Computed values

PdAuCu2 in #160 / r2SCAN meta-GGA / density: 12.68 g/cm3 / nearest-neighbor distance averaged over all atoms: 2.568 Å / a-axis lattice constant: 2.759 Å / lattice parameter c: 25.66 Å / average nearest-neighbor distance at the 12-coordinate Pd site: 2.752 Å
CdScAlSe3Te in #1 / r2SCAN meta-GGA / density: 4.399 g/cm3 / nearest-neighbor distance averaged over all atoms: 2.496 Å / a-axis lattice constant: 5.868 Å / unit-cell parameter b: 5.923 Å / lattice parameter c: 7.213 Å / average nearest-neighbor distance at the 4-coordinate Sc site: 2.634 Å
NiPtSn2 in #164 / r2SCAN meta-GGA / density: 10.95 g/cm3 / nearest-neighbor distance averaged over all atoms: 2.628 Å / a-axis lattice constant: 4.048 Å / lattice parameter c: 5.247 Å / average nearest-neighbor distance at the 6-coordinate Sn site: 2.682 Å
ZrSe2 in R-3m / r2SCAN+rVV10 / density: 5.233 g/cm3 / nearest-neighbor distance averaged over all atoms: 2.692 Å / a-axis lattice constant: 3.791 Å / lattice parameter c: 19.05 Å / average nearest-neighbor distance at the 6-coordinate Zr site: 2.692 Å; vs experiment: ZrSe2 (hexagonal, P-3m1): density 5.48 g/cm³
TiIr2Au in #123 / r2SCAN meta-GGA / density: 17.48 g/cm3 / nearest-neighbor distance averaged over all atoms: 2.743 Å / a-axis lattice constant: 3.979 Å / lattice parameter c: 3.776 Å / average nearest-neighbor distance at the 12-coordinate Au site: 2.766 Å
CsIO3 (cesium iodate) in #160 / HSE06 hybrid DFT / density: 4.793 g/cm3 / nearest-neighbor distance averaged over all atoms: 2.089 Å / a-axis lattice constant: 6.690 Å / lattice parameter c: 8.254 Å / average nearest-neighbor distance at the 12-coordinate Cs site: 3.394 Å; vs experiment: a = 6.605, c = 8.087 Å (296 K, diffraction); CsIO3 (phase not stated): density 4.934 g/cm³ (293 K)
ZrCd2 in #70 / r2SCAN meta-GGA / density: 8.023 g/cm3 / nearest-neighbor distance averaged over all atoms: 2.866 Å / a-axis lattice constant: 5.651 Å / unit-cell parameter b: 8.721 Å / lattice parameter c: 10.62 Å / average nearest-neighbor distance at the 10-coordinate Cd site: 3.088 Å
Ta5Pt3 in #65 / r2SCAN meta-GGA / density: 18.47 g/cm3 / nearest-neighbor distance averaged over all atoms: 2.791 Å / a-axis lattice constant: 7.694 Å / unit-cell parameter b: 8.425 Å / lattice parameter c: 4.132 Å / average distance from the Ta site to its first coordination shell: 2.854 Å